DFT results

Formula & Symmetry & Theory & Atomic volume [A^3/atom] & experiment \\
\hline
orthorhombic CoZr3Ge2 & Pnma & MACE-MPA-0 (machine-learned potential) & 18.3 & - \\
monoclinic PdCsBr3 & C2/m & HSE06 hybrid DFT & 39.8 & - \\
4H-SiC & P63mc & non-SCC DFTB (tight binding) & 10.5 & SiC (R3m): volume = 10.34 Å³/atom (diffraction) \\
ZrPdGe & P21/m & PET-OMAD-S (machine-learned potential) & 16.7 & - \\
monoclinic In2Cu2SiGeSe8 & C2 & DFT (PBEsol) & 24.6 & - \\
cubic MnNaKH6 & F-43m & SevenNet-0 (machine-learned potential) & 12.6 & - \\
monoclinic VNbHf2N4 & Cm & SevenNet-l3i5 (machine-learned potential) & 10.8 & - \\
orthorhombic AuCa2Sr & Pnma & DFT (PBEsol) & 33.7 & - \\
LaScO3 & R-3 & r2SCAN meta-GGA & 14.4 & LaScO3 (Pnma): volume = 13.31 Å³/atom (diffraction) \\
tetragonal Cu2La3 & I4/mmm & MACE-MPA-0 (machine-learned potential) & 26.8 & - \\
Sr4AlIn3 & Pm & DFT (PBEsol) & 34.6 & - \\
polar orthorhombic zirconia & - & r2SCAN meta-GGA & 11.4 & volume = 11.28 Å³/atom (diffraction) \\
Sr2Pd4As3 & I-4m2 & r2SCAN meta-GGA & 20.8 & - \\
orthorhombic W3SeS & Cmcm & GFN1-xTB (tight binding) & 16.9 & - \\
Er4Co4BC3 & Fmmm & MACE-MPA-0 (machine-learned potential) & 15.0 & - \\
Al2SSe2 & Imm2 & DFT (PBEsol) & 23.7 & - \\